DFT results

| Crystal | Space group | Case | measured | Functional | Remark | Result |
|---|---|---|---|---|---|---|
| NaAlI4 (sodium tetraiodoaluminate) | - | isolated sheet | - | DFT (PBEsol) | - | electron affinity 4.1 eV |
| ScTaO4 | P-1 | +1% uniaxial strain along [100] | - | DFT (PBEsol) | - | lattice constant a 5.025 Å; lattice constant b 5.096 Å; lattice constant c 5.180 Å; density 7.378 g/cm³; mean distance to the nearest neighbour 1.986 Å; shortest distance from Sc to its first shell of neighbours 2.068 Å |
| TiVSi4 | Amm2 | +1.2% biaxial strain in the (010) plane | - | DFT (PBEsol) | - | lattice constant a 3.595 Å; lattice constant b 3.423 Å; lattice constant c 13.17 Å; density 4.328 g/cm³; mean distance to the nearest neighbour 2.476 Å; shortest distance from Si to its first shell of neighbours 2.398 Å |
| VNiSi | F-43m | - | - | DFT (PBE) | - | net magnetic moment 0.3 μB/atom |
| GaAl2PAs2 | I-4m2 | +1% biaxial strain in the (001) plane | - | DFT (PBE) | - | lowest optical phonon at the zone centre (negative if imaginary) 83.89 cm⁻¹ |
| YGa3InN5 | Imm2 | - | - | r2SCAN meta-GGA | - | hole mass (harmonic mean over directions) 0.541 m_e |
| W4Ti | R-3m | - | - | PET-OMAD-S (machine-learned potential) | - | lowest optical phonon at the zone centre (negative if imaginary) 151.2 cm⁻¹ |
| marcasite-type FeSe2 | Pnnm | +1.5% uniaxial strain along [001] | unstrained FeSe2 (Pnnm): band gap = 0.9 eV | HSE06 hybrid DFT | doubtful | calculated band gap 1.7 eV |
| PbSi9 | R3m | at 4 GPa | - | GFN1-xTB (tight binding) | - | volume 23 Å³/atom |
| Pt2GeSi | P2_1 | - | - | MACE-MPA-0 (machine-learned potential) | doubtful | shear modulus (Hill average) 36.84 GPa; Young's modulus (Hill average) 102.5 GPa; Poisson's ratio (Hill average) 0.392; longitudinal speed of sound in a polycrystal 4.016 km/s; transverse speed of sound in a polycrystal 1.695 km/s; elastic Debye temperature 226.9 K |
| Ni9Al3C | P4/mmm | at 9 GPa | - | DFT (PBE) | - | change in volume -4.325 % |
| Ag (silver) | - | - | volume = 17.06 Å³/atom (diffraction) | rev-vdW-DF2 | - | volume 17 Å³/atom |